Ga3P2As (P3m1, trigonal) by DFT-HSE06 => calculated Eg 2.06 eV
c-BN by DFT-PBEsol => κl,avg (300 K) 870.6 W/mK, isotopically pure lattice thermal conductivity κ_pure at room temperature, averaged over x, y and z 1831 W/mK; vs experiment: thermal conductivity = 760 W/(m K) (cubic, 300 K)
BaAlGe (P-6m2, hexagonal) by DFT-r2SCAN => orientationally averaged ρλ figure of merit 22.40 10⁻¹⁶ Ω m², ab-plane ρ × λ 18.12 10⁻¹⁶ Ω m², ρλ figure of merit for c-axis transport 42.46 10⁻¹⁶ Ω m², ν (Hill average) 0.187, longitudinal wave velocity of the polycrystalline aggregate 4.611 km s⁻¹, polycrystalline transverse sound velocity 2.860 km s⁻¹
c-BP, +2.4% uniaxial strain along [001] by DFT-PBEsol => crystallographic density Dx 2.959 g/cm^3, mean nearest-neighbour distance 1.968 Å, d_min(P–first shell) 1.968 Å, first-shell P bond distance (max.) 1.968 Å, ⟨ε⊥⟩ -0.418 %; vs experiment: unstrained BP (cubic, F-43m): density = 2.97 g/cm³ (theoretical density)
TiNb2N3 (P-6m2, hexagonal) by DFT-PBEsol (remark: doubtful) => c-axis resistivity due to electron-phonon scattering at room temperature 121.9 uOhm cm
Nb2C (P-3m1, trigonal) by DFT-r2SCAN => cell volume per atom 14.1 Å³/atom
tetragonal PbTiO3 (P4mm), -3% biaxial strain in the (001) plane by DFT-PBEsol => cell volume per atom 13.1 Å³/atom; vs experiment: unstrained PbTiO3 (P4mm): volume = 12.68 Å³/atom (298 K, diffraction)
WRuN (R3m) by DFT-r2SCAN => cell volume per atom 11.6 Å³/atom